First-principles data

When CdGa2O4 [I-4] is calculated with PBEsol (remark: without LO-TO splitting), the highest Γ-point phonon frequency is 716 cm^-1.
When SbBP2 [P-3m1] is calculated with LDA (remark: without LO-TO splitting), the highest Γ-point phonon frequency is 812 cm^-1.
When HfNb3O8 [Pmmm] is calculated with SevenNet-l3i5 (machine-learned potential) (remark: without LO-TO splitting), the highest Γ-point phonon frequency is 679 cm^-1.
We ran PBE on ordered Si0.5Ge0.5 [R-3m] (under biaxial strain of +2% in the (0001) plane, other dimensions fixed) (remark: without LO-TO splitting) and found that its highest Γ-point phonon frequency is 443 cm^-1. In experiments on Si0.5Ge0.5 (diamond-type random alloy, Fd-3m), the highest zone-centre phonon is 490 cm⁻¹ (film, 300 K, Raman scattering).
We ran PBE+D3(BJ) on ordered W0.5Mo0.5S2 [P-6m2] (at 1.5 gigapascals) (remark: without LO-TO splitting) and found that its highest Γ-point phonon frequency is 472 cm^-1.
We ran MACE-MPA-0 (machine-learned potential) on Hf2SnGeO8 [Immm] (at 7.5 gigapascals) (remark: without LO-TO splitting) and found that its highest Γ-point phonon frequency is 795 cm^-1.
When PbCdSeTe [R3m] (+1.6% uniaxial strain along [0001]) is calculated with LDA (remark: without LO-TO splitting), the highest Γ-point phonon frequency is 133 cm^-1.
We ran GFN1-xTB (tight binding) on zinc-blende GaN [F-43m] (remark: without LO-TO splitting) and found that its highest Γ-point phonon frequency is 409 cm^-1. Experiment gives it a highest zone-centre phonon of 552 cm⁻¹.
We ran Tersoff (force field) on 4H-Ge [P63/mmc] (+1% (0001) biaxial strain) (remark: without LO-TO splitting) and found that its highest Γ-point phonon frequency is 327 cm^-1. In experiments on unstrained Ge (Fd-3m), the highest zone-centre phonon is 301 cm⁻¹ (Raman spectroscopy).
We ran PBEsol on corundum (Al2O3) (at 9 gigapascals) (remark: without LO-TO splitting) and found that its highest Γ-point phonon frequency is 777 cm^-1. In experiments on Al2O3 (corundum, R-3c) at ambient pressure, the highest zone-centre phonon is 751 cm⁻¹ (ceramic, Raman backscattering).
When Li3SbO4 [I4/mmm] is calculated with PBEsol (remark: without LO-TO splitting), the highest Γ-point phonon frequency is 691 cm^-1.
When rock salt InTe (uniaxial strain ∥ [001]: -1%) is calculated with PBE+D3(BJ) (remark: without LO-TO splitting), the highest Γ-point phonon frequency is 100 cm^-1.
When hcp Ni [P63/mmc] is calculated with PET-OMat-S (machine-learned potential) (remark: without LO-TO splitting), the highest Γ-point phonon frequency is 292 cm^-1.
When SrZnVO4 [I4mm] is calculated with PET-OMat-S (machine-learned potential) (remark: without LO-TO splitting), the highest Γ-point phonon frequency is 871 cm^-1.
We ran PBEsol on Al3As2Sb [Imm2] (uniaxial strain ∥ [100]: +2.4%, transverse dimensions constant) (remark: without LO-TO splitting) and found that its highest Γ-point phonon frequency is 342 cm^-1.
We ran PBEsol on Ga3P2As [P3m1] (at 4 GPa) (remark: without LO-TO splitting) and found that its highest Γ-point phonon frequency is 386 cm^-1.